crystal & space group & case & functional & remark & result & experimental value \\
\hline
GeS$_{2}$-II & - & - & hybrid DFT (HSE06) & - & formation energy per atom -0.4 eV/atom & GeS2 (P21/c): formation enthalpy = -125 kJ/mol (at 298 K, by fluorine bomb calorimetry) \\
Ag$_{4}$CuS$_{2}$ & R$\bar{3}$m & (0001) surface plane, 21.3 Å thick film & DFT (PBEsol) & - & calculated bandgap 0.0 eV & - \\
Ta6Mo & I4/mmm & - & hybrid DFT (HSE06) & - & calculated bandgap 0.0 eV & - \\
ordered In$_{0.2}$Al$_{0.8}$N & I$\bar{4}$ & (100) surface plane, 14.2 Å thick film & HISS & - & valence band maximum below the vacuum level 7.0 eV & - \\
CeNiGa & P$\bar{6}$2m & V$_\text{Ga}^{0}$ defect, 27-site supercell, all Δμ = 0 relative to the elemental phases & hybrid DFT (HSE06) & doubtful: it includes the strain energy of another functional's geometry & defect formation enthalpy ΔH$_{f}$ 3.0 eV & - \\
Au$_{2}$Ag$_{3}$ & R$\bar{3}$m & - & DFT-LDA & - & volume per atom 16 Å³/atom & - \\
VPd2NiGe2 & P21/m & - & HSEsol & - & density of states N(E) averaged over approximately E$_{F}$ ± 0.4 eV 0.410 states/eV per atom & - \\
ZrTaV$_{2}$Ge$_{2}$ & P4mm & v$_\text{Ge}^{0}$ defect (next to 4 Ta, 4 V and 1 Zr), 24-site supercell, all Δμ = 0 relative to the elemental phases & mBEEF & doubtful: it includes the strain energy of another functional's geometry & defect formation enthalpy ΔH$_{f}$ 4.2 eV & - \\
Cs$_{2}$MgMnF$_{6}$ & P4/mmm & - & RS-DDH & - & net magnetic moment μ 0.5 Bohr magnetons per atom & - \\
TiW & R3 & O$_\text{i}^{0}$ defect, 32-site supercell & DFT (r2SCAN) & - & maximum atomic displacement in the host lattice 0.260 Å & - \\
FeWO$_{4}$Cl & P4/nmm & nanosheet, 1 monolayer & HISS & not the ground state & CBM effective mass 1.12 m_0 & - \\
CsKSiF$_{6}$ & F$\bar{4}$3m & - & PBE0@PBE & - & calculated bandgap 10.2 eV & - \\